{"compound": "sulvanite copper niobium selenide", "method": "DFT-HSE06", "computed minimum direct band gap [eV]": 2.74, "computed band gap with SOC [eV]": 2.16, "observed": "smallest direct gap = 2.45 eV (powder, optical absorption), band gap = 2.14 eV (powder, optical absorption)"}
{"compound": "potassium thioarsenite (K₃AsS₃)", "space_group": "P2₁3", "system": "neutral sulfur monovacancy (V_{S}), S-rich", "method": "DFT-r2SCAN", "energy of formation [eV]": 2.38}
{"compound": "HgNi2O4", "space_group": "I41/amd", "method": "r2SCAN+U+rVV10", "modulus of rigidity [GPa]": 35, "Young modulus [GPa]": 97}
{"compound": "Mn₂FeSi(110) slab", "space_group": "F4̄3m", "method": "DFT-r2SCAN", "r2SCAN energy change on adsorption of NH₃ without dissociation [eV]": -0.87}
{"compound": "orthorhombic terbium manganite", "method": "DFT-r2SCAN", "enthalpy of formation [eV per atom]": -3.05}
{"compound": "Gd2CoSn6", "space_group": "Cmmm", "method": "DFT-r2SCAN", "enthalpy of formation [eV per atom]": -0.40}
{"compound": "alpha-trigermanium tetranitride(101̄1) slab", "method": "DFT-r2SCAN", "remark": "may be polar", "surface energy σ [J m⁻²]": 2.23}
{"compound": "MnFe₁₄Si(001) slab", "space_group": "Cmmm", "method": "DFT-r2SCAN", "surface energy σ [J m⁻²]": 2.21}
{"compound": "pentaniobium trisilicide (Nb₅Si₃)", "space_group": "I4/mcm", "method": "r2SCAN+rVV10", "bulk modulus [GPa]": 209}
{"compound": "Lu₂Zr₂O₇ pyrochlore", "method": "DFT-HSE06", "total magnetic moment per atom [Bohr magnetons per atom]": 0.00}
{"compound": "PtIn₆Ga₂O₈", "space_group": "Fm3̄m", "method": "DFT-r2SCAN", "crystal density [g/cm3]": 7.58, "decomposition energy ΔEd (compound minus competing phases) [meV atom⁻¹]": -36, "energy of cohesion [eV per atom]": 4.52}
{"compound": "Sr₃Ga₂O₆", "space_group": "I4/mmm", "method": "PBE0", "enthalpy of formation [eV per atom]": -2.49}